Compound, Symmetry, System, Functional, Remark, Average volume per atom [A^3/atom], observed
Zn3SSe2, #119, -, MACE-MPA-0 (machine-learned potential), -, 22.5, -
KLaHf2O6, #38, at a pressure of 2 GPa, DFT (PBEsol), -, 13.5, -
RbYOTe, #25, -, DFT (PBEsol), -, 32.6, -
Si3Ge, #115, -, DFT (PBEsol), -, 20.6, -
Ag2CuSn, #11, biaxially strained by +2.4% in the (001) plane, PET-OMat-S (machine-learned potential), -, 18.0, -
HfZrTi2O8, #82, biaxially strained by -2.4% in the (001) plane, MACE-MPA-0 (machine-learned potential), -, 10.8, -
Bi3As5, R3m, -, MACE-MPA-0 (machine-learned potential), doubtful: it relaxed to a cell whose proportions differ from the given one's by over 8%, 28.1, -
In3GaS4, #65, -, DFT (PBEsol), -, 21.1, -
rock-salt indium(II) selenide, #225, -, PBE+D3(BJ), -, 24.7, -
R8 germanium, #148, -, PET-OMat-S (machine-learned potential), -, 21.7, "Ge (Fd-3m): volume = 22.64 Å³/atom (298 K, diffraction)"
ruthenium(VIII) oxide, #15, at a pressure of 2 GPa, rev-vdW-DF2, -, 13.7, -
β-titanium, -, at a pressure of 1.5 GPa, DFT (PBE), -, 16.9, "Ti (Im-3m) at ambient pressure: volume = 17.68 Å³/atom (298 K, diffraction)"